Calculated properties

With vdW-DF2, we obtain for tetragonal Zn4Au5Ge (P4/mmm, no. 123) a density of states within about 0.4 eV of the Fermi level of 0.262 states/eV per atom. With HLE16, we obtain for a Ba_La center in monoclinic TaLaSr2O6 (P2_1/c, no. 14) (1 out of 4) a net spin moment of the cell of 1.001 μB and a largest spin moment on one atom of 0.190 μB. Calculations on trigonal Cu2CaS2 (11-20) (P-3m1, no. 164) (15.4 Å slab) with MACE-MPA-0 (machine-learned potential) yield a surface energy of 0.53 J/m2. Calculations on a neutral V_Ti center (next to 12 Fe, 1 Pt and 3 Ti) in trigonal PtFe8Ti3 (P3m1, no. 156) (cell size N_atoms = 36) with r2SCAN+rVV10 (remark: doubtful) yield a density of states within about 0.4 eV of the Fermi level of 0.721 states/eV per atom, a spin polarisation near the Fermi level of -36.91 %, a net spin moment of the cell of 49.41 μB and a largest spin moment on one atom of 2.662 μB. Calculations on the (110) surface of orthorhombic CoCrO4 (cobaltous chromate) (Cmcm, no. 63) (4.5 Å slab) with r2SCAN yield a largest spin moment on one atom of 2.612 μB. Calculations on Pb substituting for Fe in FeIr3 (Pm-3m) (1 in 8) with r2SCAN yield a density of states within about 0.4 eV of the Fermi level of 0.889 states/eV per atom, a spin polarisation near the Fermi level of 21.83 %, a net spin moment of the cell of 25.36 μB and a largest spin moment on one atom of 3.303 μB. With LDA, we obtain for a neutral Ga_P center (next to 4 In) in orthorhombic GaIn2P3 (Pmn2_1, no. 31) (24-atom supercell, referenced to the pure elements) (remark: doubtful: it includes the strain energy of another functional's geometry) a formation energy of 1.90 eV. Calculations on a neutral V_N center (next to 3 Nb and 3 Zr) in hexagonal Nb2ZrHfN4 (P-6m2, no. 187) (32-atom supercell, referenced to the pure elements) with r2SCAN+D3(BJ)+SOC (remark: doubtful: it includes the strain energy of another functional's geometry) yield a formation energy of 3.42 eV. With HSE06+D3(BJ), we obtain for a sheet of In3GaTeSe3 (Pm) (1 layer) (remark: doubtful: it includes the strain energy of another functional's geometry) a formation energy of -0.44 eV/atom. With HSE06, we obtain for a neutral Mn_Zn center in cubic ZnMn4Ta (F-43m, no. 216) (cell size N_atoms = 24) a spin polarisation near the Fermi level of -36.74 % and a largest spin moment on one atom of 3.873 μB. With HSE06, we obtain for trigonal Zn3CdSe3Te (11-20) (P3m1, no. 156) (6.2 Å slab) a theoretical smallest direct gap of 2.760 eV. With HSE06, we obtain for trigonal Ga6Ta10C (P-31m, no. 162) a density of states within about 0.4 eV of the Fermi level of 0.368 states/eV per atom. Calculations on post-perovskite magnesium metagermanate with revPBE0 yield a theoretical widest gap near the Fermi level of 5.542 eV and a theoretical gap between filled and empty levels of 5.542 eV. Measurements on MgGeO3 (Pbca) find an optical gap of 5.68 eV (polycrystal, 295 K, diffuse reflectance). With PBEsol, we obtain for rhombohedral Pt3Co3Ti2 (R-3m, no. 166) a volume of 13.2 Å³/atom. With r2SCAN, we obtain for a Zn_Si center (next to 3 Co, 5 Sc and 1 Si) in orthorhombic Co2Sc3Si3 (Cmcm, no. 63) (1 out of 18) a density of states within about 0.4 eV of the Fermi level of 0.599 states/eV per atom. Calculations on a neutral H_i center in tetragonal BiSc4Sb2 (I-42d, no. 122) (cell size N_atoms = 28) with r2SCAN yield a largest shift of a host atom of 0.164 Å.